DFT results

InGaSSe (space group #6) by PBE+D3(BJ) => formation enthalpy -0.58 eV atom⁻¹
Sb4Se3Te3 (space group #6), 2D slab, 1 layer by PBE+D3(BJ) => ⟨d_NN⟩ 2.911 Å, thickness excluding van der Waals radii 7.303 Å, length of lattice vector a 4.119 Å, lattice parameter b 7.125 Å
CrSBr (space group #59) by DFT-r2SCAN => largest single-site spin moment (m_max) 2.782 μ_B; vs experiment: ordered moment 3.09 μB (for Cr, at 1.8 K, by neutron diffraction, on a powder)
C16 Zr2Ni (space group #140), (101) surface plane, 10.2 Å film by DFT-PBE => work function φ 3.53 eV
Mg2Zn4S3Se3 (space group #156), Al-on-Zn substitution (Al_Zn) (site 2 of 4), 1 in 12 by DFT-r2SCAN => substitution energy 1.17 eV
Sb4Se3S3 (space group #10), 2D slab, 1 layer by LDA (VWN) => calculated energy gap 0.52 eV; vs experiment: Sb4Se3S3 (alloy, Pnma): band gap 1.33 eV (nanostructure, optical absorption)
Bi3SbO4Br4, 2D slab by DFT-PBEsol => calculated energy gap 1.76 eV
WMoO6 (space group Amm2) by HSE06@PBE => calculated energy gap 1.81 eV
Al2PAs (space group #160), Ga-on-Al substitution (Ga_Al) (next to 4 As), 1 in 16 by HSEsol => calculated maximum bandgap in the neighbourhood of the Fermi energy 1.923 eV, calculated E_gap (HOMO-LUMO) 1.923 eV
Ag3InBi2O6 (space group #12) by DFT-PBE (remark: doubtful: the cell and its end members may not have kept one structure) => enthalpy of mixing ΔH_mix from the R-3m end members AgInO2 and AgBiO2 -7.409 meV/atom
Y2Sc3AlN6 (space group #12), (010) surface plane, 9.7 Å film by DFT (LDA) => E_vac − E_VBM 2.72 eV
C49 TiSi2, (001) surface plane, 3.6 Å film by DFT-PBEsol => work function φ 4.34 eV; vs experiment: TiSi2 (Fddd): work function 3.95 eV
PtPd2 (space group #139), (001) surface plane, 17.8 Å film by DFT-PBEsol => N(E) within ~0.2 eV of E_F 2.094 states/eV per atom
Co2CrFe3O8 (space group #166) by DFT-PBE (remark: not the ground state) => magnetization M 0.86 μB per atom; vs experiment: CoFe1.5Cr0.5O4 (alloy, Fd-3m): saturation moment per atom 0.416 μB (5 K, SQUID hysteresis loop to 5 T)
InBAs2 (space group #156), (11-20) surface plane, 5.6 Å film by DFT-PBEsol => calculated energy gap 0.00 eV
NaLiClBr (space group #160), neutral Br vacancy defect (Vac_Br), 28-atom cell by DFT-PBE => average displacement of first-nearest-neighbor atoms away from the defect site -0.018 Å, maximum atomic displacement in the host lattice 0.151 Å